According to PBEsol+D3(BJ), Zn2SnGeO6 (space group R3) (remark: doubtful: it includes the strain energy of another functional's geometry) has an E<sub>form</sub> of -1.77 eV/atom.
According to r²SCAN, MgZn<sub>4</sub>CoO<sub>6</sub> (space group P3m1, No. 156) (remark: not the ground state) has a highest spin moment of any atom of 2.458 Bohr magnetons.
According to HSE06@PBE, ZrO2 (space group P42/nmc) (+3.38% shear strain between [110] and [001]) has a calculated E<sub>gap</sub> of 6.10 eV. Experiment gives unstrained ZrO2 (tetragonal, P42/nmc) a band gap of 5.8 eV.
According to SevenNet-0 (machine-learned potential), BaFeCO<sub>2</sub> (space group P4/mmm, No. 123) (remark: without LO-TO splitting) has a top zone-centre optical mode of 744 cm⁻¹.
At the GGA-PBE level, MnAuSi (space group Cm, No. 8) shows a magnetic moment per atom of 0.36 μB per atom.
According to GGA-PBEsol, ordered Sn<sub>0.2</sub>Si<sub>0.8</sub>C (space group Imm2, No. 44) has a conduction-band effective mass of 0.29 m_e.
According to HSE, ordered In<sub>0.5</sub>Al<sub>0.5</sub>P<sub>0.5</sub>As<sub>0.5</sub> (space group Pmm2, No. 25) (under uniaxial strain of +2% in the [100] direction, other dimensions fixed) has a calculated E<sub>gap</sub> of 1.77 eV.
At the GGA-PBE level, CsCl-type RuAl (under uniaxial strain of +1.6% in the [001] direction, other dimensions fixed) shows an electronic DOS in a window of about ±0.2 eV centered on the Fermi energy of 0.824 states/eV per atom, a Fermi-surface average of v<sub>F</sub> of 5.385 10⁵ m/s, a total energy per atom referenced to zero strain of 3.373 meV atom⁻¹ and a σ (uniaxial, tension positive) of 4.809 GPa.
According to r²SCAN, YAgGe (space group P-62m) (-2% uniaxial strain along [11-20]) (remark: doubtful: the k-mesh, or the interpolation on it, may be too coarse) has an electronic DOS in a window of about ±0.2 eV centered on the Fermi energy of 0.102 states/eV per atom.
At the WC level, rutile GeO<sub>2</sub> (space group P4<sub>2</sub>/mnm, No. 136) (+0.8% strain applied along the [100] axis) shows a volume of 9.7 A^3/atom. Measurements on unstrained GeO2 (P42/mnm) find a volume of 9.26 Å³/atom (diffraction).
At the GGA-PBE level, La<sub>6</sub>ZnSnC<sub>2</sub> (space group P4/mmm, No. 123) (remark: doubtful: it includes the strain energy of another functional's geometry) shows an E<sub>form</sub> of -0.30 eV/atom.
At the GGA-PBE level, a 2D slab of GaSe (+0.8% in-plane biaxial strain) shows a VBM depth below vacuum of 5.74 eV.